monoclinic Ca<sub>3</sub>PbSn<sub>4</sub>O<sub>12</sub> in No. 6; HSE06; theoretical minimum direct band gap 3.65 eV; theoretical band gap with SOC 2.94 eV
orthorhombic ZnGaSnAs<sub>3</sub> in No. 44; HSE06; theoretical minimum direct band gap 0.61 eV; theoretical band gap with SOC 0.53 eV
MgScReN4 in Pnma; HSE06; theoretical minimum direct band gap 3.37 eV; theoretical band gap with SOC 3.09 eV
hexagonal LuYO<sub>3</sub> in No. 194; HSE06; theoretical minimum direct band gap 4.81 eV
monoclinic Ag<sub>2</sub>VO<sub>2</sub>(PO<sub>4</sub>) in No. 12; HSE06; theoretical minimum direct band gap 3.54 eV; theoretical density 5.17 g/cm³; energy relative to the most stable decomposition products 2 meV per atom
triclinic (AsH<sub>3</sub>)(H<sub>2</sub>S)<sub>3</sub>(As<sub>4</sub>S<sub>4</sub>)<sub>4</sub> in No. 1; HSE06; theoretical minimum direct band gap 2.52 eV
monoclinic NbMo<sub>2</sub>O<sub>8</sub> in No. 11; r2SCAN+rVV10; theoretical minimum direct band gap 0.37 eV
tetragonal Ge<sub>2</sub>SiO<sub>6</sub> in No. 136; HSE06; theoretical minimum direct band gap 4.73 eV; theoretical band gap with SOC 4.73 eV
monoclinic Y<sub>2</sub>CrO<sub>6</sub> in No. 11; HSE06; theoretical minimum direct band gap 3.32 eV
tetragonal In<sub>3</sub>Ga<sub>4</sub>Al<sub>5</sub>As<sub>12</sub> in No. 82; HSE06; theoretical minimum direct band gap 1.65 eV; theoretical band gap with SOC 1.53 eV
rhombohedral MgNi<sub>4</sub>O<sub>8</sub> in No. 166; r2SCAN+U+rVV10; theoretical minimum direct band gap 0.75 eV
monoclinic ThMo<sub>2</sub>O<sub>8</sub> in No. 14; HSE06; theoretical minimum direct band gap 5.18 eV; theoretical band gap with SOC 5.08 eV
defect chalcopyrite ZnAl<sub>2</sub>Te<sub>4</sub>; HSE06; theoretical minimum direct band gap 2.56 eV
SrBi2O6 in P-31m; HSE06; theoretical minimum direct band gap 3.05 eV; theoretical band gap with SOC 2.96 eV; theoretical density 6.97 g/cm³; energy relative to the most stable decomposition products 24 meV per atom; vs experimental value: optical gap = 2.0 eV (diffuse reflectance)
monoclinic Rb<sub>3</sub>Al<sub>11</sub>O<sub>18</sub> in No. 11; HSE06; theoretical minimum direct band gap 4.91 eV
Ba10(O2)(PO4)6 in P-3; HSE06; theoretical minimum direct band gap 4.10 eV
tetragonal AgIn<sub>3</sub>As<sub>2</sub>Se<sub>2</sub> in No. 115; HSE06; theoretical minimum direct band gap 0.49 eV; theoretical band gap with SOC 0.40 eV
triclinic Cs<sub>5</sub>Mo<sub>4</sub>AsO<sub>16</sub> in No. 2, nonmagnetic calculation; r²SCAN; theoretical minimum direct band gap 3.79 eV
orthorhombic ordered Hg<sub>1.5</sub>Cd<sub>0.5</sub>InO<sub>5</sub>B in No. 55; HSE06; theoretical minimum direct band gap 1.97 eV; theoretical band gap with SOC 1.90 eV
cubic Ba<sub>2</sub>As<sub>7</sub>I in No. 198; HSE06; theoretical minimum direct band gap 2.30 eV
Mg2NiN2 in R-3m; HSE06; theoretical minimum direct band gap 3.02 eV
rhombohedral Ba<sub>2</sub>PI in No. 166; HSE06; theoretical minimum direct band gap 1.91 eV
monoclinic KBiO<sub>2</sub> in No. 15; HSE06; theoretical minimum direct band gap 2.87 eV; theoretical band gap with SOC 2.83 eV; theoretical density 5.90 g/cm³; energy relative to the most stable decomposition products -37 meV per atom
tetragonal LiBaCuSiTe<sub>4</sub> in No. 82; HSEsol; theoretical minimum direct band gap 1.23 eV; theoretical band gap with SOC 1.23 eV; theoretical density 5.19 g/cm³; energy relative to the most stable decomposition products 22 meV per atom
Ca2Be2As2S in R-3m; HSE06; theoretical minimum direct band gap 2.71 eV
triclinic NbSbO<sub>5</sub> in No. 2; HSE06; theoretical minimum direct band gap 4.27 eV
orthorhombic SrAl<sub>2</sub>O<sub>4</sub> in No. 62; HSE06; theoretical minimum direct band gap 6.25 eV; theoretical band gap with SOC 6.25 eV; vs experimental value: SrAl2O4 (P21): optical gap = 6.5 eV (onset of fundamental absorption in VUV spectra), band gap = 6.5 eV
AlNbO3 in P-62m; HSE06; theoretical minimum direct band gap 2.07 eV; theoretical band gap with SOC 1.97 eV
orthorhombic NaMnAlO<sub>4</sub> in No. 59; HSE06; theoretical minimum direct band gap 4.36 eV
triclinic BeCN<sub>2</sub> in No. 2; HSE06; theoretical minimum direct band gap 3.73 eV
trigonal CdCl<sub>2</sub> in No. 164; HSE06+D3; theoretical minimum direct band gap 5.08 eV; theoretical band gap with SOC 4.97 eV; theoretical density 4.18 g/cm³; vs experimental value: CdCl2 (R-3m): band gap = 6.4 eV (single crystal, near-normal-incidence reflectance); CdCl2 (hexagonal, R-3m): density = 4.05 g/cm³
CsIr(SO4)2 in P-3; HSE06; theoretical minimum direct band gap 4.42 eV; theoretical band gap with SOC 4.30 eV; theoretical density 4.67 g/cm³; energy relative to the most stable decomposition products -29 meV per atom